Computed values

Compound & Space group & Case & Theory & Remark & Result & expt. \\
\hline
InScY6N8 & C2/m, #12 & +1.2% uniaxial deformation along [001] & LDA & - & lattice constant a 21.84 angstrom; b 3.358 angstrom; cell parameter along the c axis 5.913 angstrom; crystallographic density Dx 6.195 g cm⁻³; average nearest-neighbour interatomic distance 2.353 angstrom; shortest N nearest-neighbour distance 2.290 angstrom & - \\
ZrCdCSe & P3m1, #156 & - & GGA-PBE & - & lattice constant a 4.024 angstrom; cell parameter along the c axis 6.589 angstrom; crystallographic density Dx 5.295 g cm⁻³; average nearest-neighbour interatomic distance 2.229 angstrom; shortest Cd nearest-neighbour distance 2.346 angstrom; maximum distance from Cd to its first-shell neighbors 2.346 angstrom & - \\
Na6AsPSe8 & P-4, #81 & -1.5% biaxial strain parallel to (001) & GGA-PBEsol & - & lattice constant a 7.146 angstrom; cell parameter along the c axis 7.389 angstrom; crystallographic density Dx 3.854 g cm⁻³; average nearest-neighbour interatomic distance 2.535 angstrom; shortest P nearest-neighbour distance 2.230 angstrom; maximum distance from P to its first-shell neighbors 2.230 angstrom & - \\
SnZnO3 & C2/m, #12 & +1.6% biaxial strain parallel to (100) & GGA-PBE & - & lattice constant a 12.86 angstrom; b 3.329 angstrom; cell parameter along the c axis 6.273 angstrom; crystallographic density Dx 5.945 g cm⁻³; average nearest-neighbour interatomic distance 1.995 angstrom; shortest Zn nearest-neighbour distance 1.946 angstrom & - \\
Ta2LiKO6 & Pmm2, #25 & -1.6% uniaxial deformation along [010] & GGA-PBE & - & lattice constant a 4.006 angstrom; b 7.874 angstrom; cell parameter along the c axis 4.076 angstrom; crystallographic density Dx 6.508 g cm⁻³; average nearest-neighbour interatomic distance 2.023 angstrom; shortest Ta nearest-neighbour distance 1.867 angstrom & - \\
Fe5Si3 & P63/mcm & +1% biaxial strain in the (0001) plane & GGA-PBE & - & lattice constant a 6.770 angstrom; cell parameter along the c axis 4.659 angstrom; crystallographic density Dx 6.527 g cm⁻³; average nearest-neighbour interatomic distance 2.332 angstrom; shortest Fe nearest-neighbour distance 2.329 angstrom; maximum distance from Fe to its first-shell neighbors 2.877 angstrom & unstrained Fe5Si3 (Mn5Si3 type, P63/mcm): a = 6.755, c = 4.717 Å; unstrained Fe5Si3 (hexagonal, P63/mcm): density = 6.55 g/cm³ \\
NaMnTiO4 & Pnma & - & PBE+U & - & lattice constant a 9.168 angstrom; b 3.042 angstrom; cell parameter along the c axis 11.39 angstrom & - \\
GaScO3 & P63/mmc, #194 & - & GGA-PBE & - & lattice constant a 3.324 angstrom; cell parameter along the c axis 11.89 angstrom; crystallographic density Dx 4.746 g cm⁻³; average nearest-neighbour interatomic distance 1.992 angstrom & - \\
Co7Ti4Ge6 & Im-3m, #229 & +1% uniaxial deformation along [111] & GGA-PBEsol & - & lattice constant a 7.571 angstrom; crystallographic density Dx 7.957 g cm⁻³; average nearest-neighbour interatomic distance 2.431 angstrom; shortest Ti nearest-neighbour distance 2.664 angstrom; maximum distance from Ti to its first-shell neighbors 2.738 angstrom; average transverse strain -0.230 % & - \\
alpha-FeF3 & - & +1.5% biaxial strain parallel to (0001) & GGA-PBE & - & lattice constant a 5.500 angstrom; cell parameter along the c axis 13.42 angstrom; crystallographic density Dx 3.197 g cm⁻³; average nearest-neighbour interatomic distance 1.947 angstrom; shortest Fe nearest-neighbour distance 1.947 angstrom; maximum distance from Fe to its first-shell neighbors 1.947 angstrom & unstrained FeF3 (D0_12, R-3c): density = 3.52 g/cm³; unstrained FeF3 (VF3 type, R-3c): a = 5.205, c = 13.321 Å \\
TiCrCN & R3m, #160 & +2% biaxial strain parallel to (0001) & GGA-PBEsol & not the ground state & lattice constant a 3.019 angstrom; cell parameter along the c axis 13.99 angstrom; crystallographic density Dx 5.681 g cm⁻³; average nearest-neighbour interatomic distance 2.067 angstrom; shortest N nearest-neighbour distance 2.099 angstrom; maximum distance from N to its first-shell neighbors 2.114 angstrom & - \\
Co7Mo3Nb3 & R3m, #160 & - & LDA & - & lattice constant a 4.711 angstrom; cell parameter along the c axis 25.21 angstrom; crystallographic density Dx 10.07 g cm⁻³; average nearest-neighbour interatomic distance 2.445 angstrom; shortest Mo nearest-neighbour distance 2.416 angstrom; maximum distance from Mo to its first-shell neighbors 2.989 angstrom & - \\
PdCs2Cl4 & P4/mmm, #123 & - & GGA-PBE & - & lattice constant a 7.601 angstrom; cell parameter along the c axis 4.754 angstrom; crystallographic density Dx 3.108 g cm⁻³; average nearest-neighbour interatomic distance 2.695 angstrom & a = 7.438, c = 4.656 Å (quoted from Marchée and van Rosmalen), density = 3.39 g/cm³ (tetragonal) \\
Cu3Au-type Ni3Pt & - & - & GGA-PBE & - & lattice constant a 3.655 angstrom; crystallographic density Dx 12.62 g cm⁻³; average nearest-neighbour interatomic distance 2.584 angstrom; shortest Ni nearest-neighbour distance 2.584 angstrom; maximum distance from Ni to its first-shell neighbors 2.584 angstrom & a = 3.67 Å (cP4) \\
Sr2TiTaO6 & P4/mmm & - & GGA-PBE & - & lattice constant a 4.010 angstrom; cell parameter along the c axis 8.033 angstrom; crystallographic density Dx 6.428 g cm⁻³; average nearest-neighbour interatomic distance 2.148 angstrom & - \\
LiPSe2 & Cc & +1.6% biaxial strain in the (100) plane & GGA-PBE & - & lattice constant a 12.29 angstrom; b 5.658 angstrom; cell parameter along the c axis 5.623 angstrom; crystallographic density Dx 3.598 g cm⁻³; average nearest-neighbour interatomic distance 2.406 angstrom; shortest P nearest-neighbour distance 2.237 angstrom & - \\
AlInO3 & R32, #155 & - & GGA-PBEsol & - & lattice constant a 5.192 angstrom; cell parameter along the c axis 13.61 angstrom; crystallographic density Dx 5.952 g cm⁻³; average nearest-neighbour interatomic distance 1.973 angstrom; shortest O nearest-neighbour distance 1.925 angstrom; maximum distance from O to its first-shell neighbors 2.078 angstrom & - \\
orthorhombic FeSe2 & - & - & GGA-PBE & doubtful & lattice constant a 4.809 angstrom; b 5.788 angstrom; cell parameter along the c axis 3.606 angstrom; crystallographic density Dx 7.075 g cm⁻³; average nearest-neighbour interatomic distance 2.372 angstrom; shortest Fe nearest-neighbour distance 2.372 angstrom & a = 4.783, b = 5.777, c = 3.579 Å (50 K, diffraction, on the paper's own axes), density = 7.07 g/cm³ (ferroselite, calculated from unit cell, X-ray density) \\
MgGeN2 & R-3m, #166 & -1.6% uniaxial deformation along [0001] & GGA-PBE & - & lattice constant a 2.997 angstrom; cell parameter along the c axis 14.79 angstrom; crystallographic density Dx 5.411 g cm⁻³; average nearest-neighbour interatomic distance 2.091 angstrom; shortest N nearest-neighbour distance 2.056 angstrom; maximum distance from N to its first-shell neighbors 2.197 angstrom & unstrained MgGeN2 (Pna21): density = 4.41 g/cm³ (X-ray density, X-ray powder diffraction) \\
GaIn3Y2N6 & Pmm2, #25 & under 4 GPa pressure & GGA-PBEsol & - & lattice constant a 3.279 angstrom; b 4.678 angstrom; cell parameter along the c axis 9.769 angstrom; crystallographic density Dx 7.492 g cm⁻³; average nearest-neighbour interatomic distance 2.278 angstrom; average Ga-site bond length (6 nearest neighbors) 2.248 angstrom & - \\
orthorhombic GeSe & - & - & rev-vdW-DF2 & - & lattice constant a 11.07 angstrom; b 3.898 angstrom; cell parameter along the c axis 4.372 angstrom; crystallographic density Dx 5.335 g cm⁻³; average nearest-neighbour interatomic distance 2.584 angstrom & a = 10.828, b = 3.834, c = 4.382 Å (orthorhombic Pnma, 300 K, Pnma setting, powder XRD, on the paper's own axes), density = 5.6 g/cm³ \\
InGaSe2 & R3m & +2% biaxial strain in the (0001) plane & PBE+D3(BJ) & - & lattice constant a 3.971 angstrom; cell parameter along the c axis 23.99 angstrom; crystallographic density Dx 5.207 g cm⁻³; average nearest-neighbour interatomic distance 2.586 angstrom; shortest In nearest-neighbour distance 2.620 angstrom; maximum distance from In to its first-shell neighbors 2.643 angstrom & - \\
Co3Ni3Sn4S4 & Cm & -1.6% biaxial strain in the (001) plane & GGA-PBEsol & - & lattice constant a 9.068 angstrom; b 5.238 angstrom; cell parameter along the c axis 9.385 angstrom; crystallographic density Dx 7.530 g cm⁻³; average nearest-neighbour interatomic distance 2.276 angstrom; shortest Ni nearest-neighbour distance 2.135 angstrom & - \\
GaInO3 & Cm, #8 & +1% uniaxial deformation along [010] & GGA-PBE & - & lattice constant a 12.82 angstrom; b 3.308 angstrom; cell parameter along the c axis 6.136 angstrom; crystallographic density Dx 6.050 g cm⁻³; average nearest-neighbour interatomic distance 1.965 angstrom; shortest O nearest-neighbour distance 1.896 angstrom & - \\
RuEuSi & Pnma, #62 & - & PBE+U & - & lattice constant a 7.537 angstrom; b 4.429 angstrom; cell parameter along the c axis 6.897 angstrom & - \\
ZnCdO2 & P3m1, #156 & - & GGA-PBE & - & lattice constant a 3.433 angstrom; cell parameter along the c axis 5.682 angstrom; crystallographic density Dx 6.009 g cm⁻³; average nearest-neighbour interatomic distance 2.044 angstrom & - \\
NiTi7Si8 & Pm, #6 & -2.4% biaxial strain parallel to (001) & r²SCAN & - & lattice constant a 6.221 angstrom; b 3.547 angstrom; cell parameter along the c axis 10.18 angstrom; crystallographic density Dx 4.575 g cm⁻³; average nearest-neighbour interatomic distance 2.428 angstrom; shortest Ti nearest-neighbour distance 2.487 angstrom & - \\
AgNi2NaF7 & C2/c, #15 & - & PBE+U & - & lattice constant a 12.58 angstrom; b 7.336 angstrom; cell parameter along the c axis 7.288 angstrom; lattice angle β of the conventional cell 123.2 deg & - \\
SiGe5N8 & Pm, #6 & -2% biaxial strain parallel to (010) & GGA-PBEsol & - & lattice constant a 7.809 angstrom; b 3.083 angstrom; cell parameter along the c axis 7.824 angstrom; crystallographic density Dx 5.118 g cm⁻³; average nearest-neighbour interatomic distance 1.790 angstrom; shortest Si nearest-neighbour distance 1.715 angstrom & - \\
Sn3CaO4 & Cm, #8 & under 2 GPa pressure & rev-vdW-DF2 & - & lattice constant a 4.870 angstrom; b 4.677 angstrom; cell parameter along the c axis 11.56 angstrom; crystallographic density Dx 5.832 g cm⁻³; average nearest-neighbour interatomic distance 2.177 angstrom; average Ca-site bond length (4 nearest neighbors) 2.327 angstrom & - \\
BiAuH4 & Cmmm, #65 & - & rev-vdW-DF2 & - & lattice constant a 6.649 angstrom; b 7.428 angstrom; cell parameter along the c axis 3.162 angstrom; crystallographic density Dx 8.720 g cm⁻³; average nearest-neighbour interatomic distance 1.874 angstrom; shortest Au nearest-neighbour distance 1.721 angstrom & - \\
ZrCl4 & P2/c & -3.6% biaxial strain in the (001) plane & PBE+D3(BJ) & - & lattice constant a 6.101 angstrom; b 7.140 angstrom; cell parameter along the c axis 6.249 angstrom; crystallographic density Dx 2.927 g cm⁻³; average nearest-neighbour interatomic distance 2.394 angstrom; shortest Zr nearest-neighbour distance 2.323 angstrom & ZrCl4 (P2/c): a = 6.361, b = 7.407, c = 6.256 Å (X-ray diffraction, on the paper's own axes); unstrained ZrCl4 (monoclinic, P2/c): density = 2.8 g/cm³ \\